First-principles data

| crystal | symmetry | system | measured | functional | remark | result |
|---|---|---|---|---|---|---|
| CaCr2O4 | Fd-3m | spins alternating (001) planes | CaCr2O4 (Pnma): ordered moment = 2.88 μB (for Cr, 1.5 K, neutron powder diffraction) | LDA+U | - | largest atomic spin magnetic moment 2.780 Bohr magnetons |
| Zr10Al6O | P-31m | -3.6% biaxial strain in the (11-20) plane | - | PET-MAD-S 1.6 (machine-learned potential) | - | volume per atom 18.6 Å3/atom |
| WMoS4 | - | sheet, +0.75% biaxial strain in its plane | - | PBE | - | electron affinity χ 4.26 eV |
| CsSbP2O8 | P-3 | +0.8% uniaxial strain along [0001] | - | r²SCAN | - | electron effective mass m* 1.06 m_0 |
| orthorhombic Ga₄As₃Bi | Pmm2, #25 | - | - | PBEsol | doubtful | average DOS within approximately ±0.2 eV of the Fermi level 0.024 states/eV per atom |
| monoclinic NiPS₃ | C2/m, #12 | - | highest zone-centre phonon = 588.4 cm⁻¹ (monoclinic layered, single crystal, 300 K, Raman) | rVV10 | without LO-TO splitting | highest optical phonon frequency at Γ 530 cm-1 |
| Pb6W2O10Br3Cl | Amm2 | +1% uniaxial strain along [001] | - | PBE | - | cell length a 11.31 Å; cell parameter along the b axis 5.720 Å; length of lattice vector c 13.71 Å; ρ_calc 7.657 g/cm3; ⟨dNN⟩ 2.276 Å; distance from tungsten to the closest atom in its first coordination shell 1.734 Å |
| orthorhombic MgZnSeTe | Pmm2, #25 | - | - | r²SCAN | without LO-TO splitting | highest optical phonon frequency at Γ 287 cm-1 |